Compound	Space group	System	Functional	Remark	Result	experimental value
hexagonal moly disilicide	-	(0001) in-plane biaxial strain of +3%	PBE	without LO-TO splitting	highest-frequency Γ mode without LO–TO splitting 406 cm⁻¹	unstrained MoSi2 (I4/mmm): highest zone-centre phonon 440 cm⁻¹ (Raman scattering)
4H-carborundum	P6$_3$mc, no. 186	-	PBE+D4	-	ΔE (vs. R3m phase) 0.04 meV per atom	-